DFT results

Within PET-OMat-S (machine-learned potential), tetragonal Ba₂Fe₂OS₂F₂ (No. 139) (-2.4% strain applied along the [001] axis) is found to have a strain-induced change in total energy of 2.289 meV/atom and a σ (uniaxial, tension positive) of -1.642 GPa. Within SevenNet-0 (machine-learned potential), rhombohedral Li₂NbAsO₆ (No. 146) is found to have a volume per atom of 10.9 A^3/atom. Within DFT (r2SCAN), cubic barium zirconium tin oxide (Ba₂ZrSnO₆) (No. 225) (under +3.6% shear between [001] and [110]) (remark: doubtful) is found to have a hole eff. mass (directional harmonic avg.) of 1.252 m_e. Within DFT (r2SCAN), orthorhombic ordered Ge₀.₈₇₅Si₀.₁₂₅ (No. 35) ((001) biaxial strain, ε = +1%) is found to have a volume per atom of 22.8 A^3/atom. Within MACE-MPA-0 (machine-learned potential), rhombohedral bismuth cobaltite (BiCoO₃) (No. 161) ((0001) biaxial strain, ε = -1%) is found to have a volume per atom of 12.3 A^3/atom. tetragonal barium aluminum tantalate (Ba₂AlTaO₆) (No. 123) was studied in DFT (PBEsol), where its volume per atom equals 12.8 A^3/atom. FePt (Pm-3m) was studied in DFT (r2SCAN) (remark: not the ground state), where its magnetic moment per atom equals 1.80 μB per atom. In the lab, FePt (P4/mmm) shows a net moment of 1.7 μB/atom. Within DFT (PBE), GaIn5N6 (P3m1) (-1.5% biaxial strain in the (11-20) plane) is found to have a lattice parameter a of 3.496 Å, a lattice parameter c of 16.91 Å, a D_calc of 6.660 g/cm3, an average nearest-neighbor distance ⟨dNN⟩ of 2.112 Å, a shortest In nearest-neighbour distance of 2.149 Å and a first-shell In bond distance (max.) of 2.189 Å.